crystal	space group	case	functional	result	measured
As2 Br2 K4 O7	C2	-	GW (G0W0 from HSE06)	theoretical band gap 4.85 eV	-
NaLiO	P4/nmm	-	G0W0 from r2SCAN	theoretical excess of the least direct gap over the band gap by G0W0, before the exciton 0.00 eV	-
rubidium ferrate (Rb2FeO4)	Pnma	-	r2SCAN+U	energy of formation -1.40 eV/atom	-
Al1 Ba2 Sc1 Te5	Cmc21	-	r2SCAN+rVV10	net moment 0.00 μB/atom	-
CsPb2BrF4	P-3m1	-	HSE06	volume 24.4 Å³/atom	-
Co1 Cs2 S3	C2/m	element: Cs	the filling of voids (the only filling that fitted)	Cs atoms taken up per formula unit 0.5	-
Ga3PSe3	C2221	-	DD-RSH-CAM with spin-orbit coupling	theoretical excess of the least direct gap over the band gap by DD-RSH-CAM 0.00 eV	-
SrMn(PO4)2	C2/m	element: Li	r2SCAN+U	mean binding energy of Li in the voids 3.55 eV per atom; mean voltage on filling with Li 3.55 V; swelling on filling with Li 11.0 %; Li atoms taken up per formula unit 2; energy above rivals once filled with Li 29 meV per atom	-
Na1 Se4 Tl3	P4/mcc	-	r²SCAN	net moment 0.00 μB/atom	-
Cl6 K1 V1	F-43m	-	r2SCAN+rVV10	density 2.33 g/cm³; energy above competing phases 42 meV/atom; cohesive energy 3.24 eV/atom	-
Ca2 Mn1 O6 Ta1	P21/c	-	PBE	energy of formation -2.70 eV/atom	-
Ca1 F6 Ge1	Fm-3m	-	r²SCAN	net moment 0.00 μB/atom	-
F6 Na2 Pu1	P-3	-	HSE06	theoretical band gap 4.05 eV	-
silver fluoride (AgF)	P63/mmc	-	r²SCAN	volume 14.2 Å³/atom	AgF (Fm-3m): volume 14.89 Å³/atom (diffraction)
2H-tantalum diselenide	-	-	rev-vdW-DF2	density 8.61 g/cm³; states at Fermi level 0.86 per eV per atom	density 8.66 g/cm³ (2H)
Ba2 Lu5 Na1 O10	P21/c	-	HSE06	energy of formation -3.21 eV/atom	-
Cl2 Cs1 I4 Nb1	C2	-	HSEsol	energy above competing phases 25 meV/atom	-
BeAl3B5	P-62m	-	PBE	shear modulus 93 GPa; Young's modulus 235 GPa	-
TmAlO3 perovskite	-	-	PBE	energy of formation -3.33 eV/atom	-
lithium hydroxide (LiOH)	P4/nmm	-	optB86b-vdW	net moment 0.00 μB/atom	-
CmPtAl	Pnma	-	r²SCAN	volume 20.3 Å³/atom	-
Ni7Ti2O11	P-1	-	r2SCAN+U	volume 9.9 Å³/atom	-
TlGaSb2O8	Imm2	-	r2SCAN+rVV10	net moment 0.00 μB/atom	-
Hg4 S3	Pm-3n	-	r²SCAN	energy of formation -0.11 eV/atom	-
Co2ZnGa4Ge	C2/m	-	r²SCAN	density 7.32 g/cm³; cohesive energy 3.39 eV/atom; states at Fermi level 0.22 per eV per atom	-
Cs4Ag4Te3Cl2	P3m1	-	r²SCAN	density 5.10 g/cm³; energy above competing phases 29 meV/atom; cohesive energy 2.89 eV/atom	-
Ca2 Li3 Mg1	R-3m	-	r2SCAN+rVV10	density 1.24 g/cm³; energy above competing phases 1 meV/atom; cohesive energy 1.90 eV/atom; states at Fermi level 0.65 per eV per atom	-
Rb1 Sn1	C2/c	-	PBE	net moment 0.00 μB/atom	-
Cu2ZnSnS4	I-4	-	PBE	density 4.46 g/cm³; energy above competing phases 5 meV/atom; cohesive energy 3.41 eV/atom; states at Fermi level 0.00 per eV per atom	density 4.49 g/cm³ (tetragonal, directly measured density)
uranium borocarbide (UBC)	Cmcm	-	r²SCAN	energy given off in reacting with ice 2.44 eV per molecule	-
Br1 Hf2 Nb1 O6	Ama2	-	r2SCAN+rVV10	theoretical least direct gap 2.05 eV	-
BaPd2Sb2	P4/nmm	-	r2SCAN+rVV10	energy of formation -0.87 eV/atom	-